Calculated properties

At the r2SCAN level, AlB2-type CrB2 [P6/mmm] (remark: doubtful) shows a volume of 7.9 Å³/atom. In the lab, it shows a volume of 7.82 Å³/atom (diffraction).

At the rVV10 level, PbSnS2 (lead tin sulfide) [No. 38] (+1% (001) biaxial strain) shows a volume of 26.5 Å³/atom.

At the rigid-ion Morse (force field) level, thortveitite (scandium disilicate) (pressurized to 5 GPa) shows a volume of 11.3 Å³/atom. When Sc2Si2O7 (C2/m) at ambient pressure is measured, the volume is 11.47 Å³/atom (diffraction).

According to MACE-MPA-0 (machine-learned potential), RhPdO2 [R-3m] has a volume of 12.6 Å³/atom.

According to vdW-DF3-opt2, Sc4C2SbAs [No. 187] has a volume of 16.9 Å³/atom.

At the PBEsol level, W3Mo2 intermetallic [No. 69] (-0.75% uniaxial strain parallel to [001]) shows a volume of 15.5 Å³/atom.

According to r2SCAN, Zr4CrC2N3 [I4mm] (remark: not the ground state; doubtful) has a volume of 11.9 Å³/atom.

At the r2SCAN level, SrNiSO6 [P312] shows a volume of 11.5 Å³/atom.

According to PET-OMAD-S (machine-learned potential), YZr2N3 (yttrium zirconium nitride) [No. 139] has a volume of 12.5 Å³/atom.

At the WC level, FeNiP (iron nickel phosphide) [No. 189] shows a volume of 10.7 Å³/atom.

According to r2SCAN, Ag3CuSe2 [R32] (-1.5% biaxial strain in the (11-20) plane) has a volume of 21.0 Å³/atom.

According to r2SCAN, LaYO3 (lanthanum yttrium oxide) [No. 148] (+0.75% (11-20) biaxial strain) has a volume of 16.2 Å³/atom.

At the HSE06+D3 level, C4H12I6O4Ta2 [No. 2] shows a volume of 18.1 Å³/atom.

At the PBEsol level, Fe5CoRh2 intermetallic [No. 139] (-1.5% (001) biaxial strain) shows a volume of 12.0 Å³/atom.

At the r2SCAN level, KAsHf2O6 [No. 38] (pressurized to 3 GPa) shows a volume of 13.5 Å³/atom.

At the PET-OMAD-S (machine-learned potential) level, Sc4ZrCd5 intermetallic [No. 123] shows a volume of 21.1 Å³/atom.

At the HSE06+D3 level, C8H6Se2 [P21/c] shows a volume of 12.7 Å³/atom.

According to SevenNet-0 (machine-learned potential), Nb3Si5C8 [P3m1] (+2.4% uniaxial strain along [1-100]) has a volume of 11.8 Å³/atom.

According to MACE-MPA-0 (machine-learned potential), SiO2 (silica) [No. 182] has a volume of 16.3 Å³/atom. Experiment gives SiO2 (P3121) a volume of 12.58 Å³/atom (diffraction).

At the PBEsol level, Ba3RhC3N3 [No. 176] (-0.8% uniaxial strain parallel to [11-20]) shows a volume of 21.0 Å³/atom.

According to MACE-MPA-0 (machine-learned potential), IrCo2 [P-3m1] (+2.4% biaxial strain in the (0001) plane) has a volume of 12.9 Å³/atom.

According to PBEsol, NpSe [Pm-3m] has a volume of 20.9 Å³/atom.

According to LDA, C20Br14N4 [No. 2] (pressurized to 3 GPa) has a volume of 15.8 Å³/atom.

At the PBEsol level, Ni6CuAgGa4 intermetallic [No. 139] (+2% (100) biaxial strain) shows a volume of 12.2 Å³/atom.

According to PBEsol, InSbTe2 [P4/mmm] has a volume of 29.9 Å³/atom.

At the r2SCAN+D4 level, C2N2O [No. 64] shows a volume of 17.2 Å³/atom.

According to PBEsol+D3, InGa3Sb2As2 [No. 156] has a volume of 26.6 Å³/atom.

According to HSE06+D3, Cl (chlorine) [No. 61] has a volume of 32.7 Å³/atom. When Cl (Cmce) is measured, the volume is 29.05 Å³/atom (diffraction).

According to r2SCAN, CaNi2Pd2Al6 intermetallic [No. 38] has a volume of 15.7 Å³/atom.

According to PBEsol, BeHgPbSe4 (beryllium mercury lead selenide) [No. 40] has a volume of 25.7 Å³/atom.

At the PBEsol level, WAg intermetallic [No. 221] (pressurized to 3 GPa) shows a volume of 15.8 Å³/atom.

According to r2SCAN+rVV10, Ni2AuCuSn4 [P-3m1] has a volume of 18.4 Å³/atom.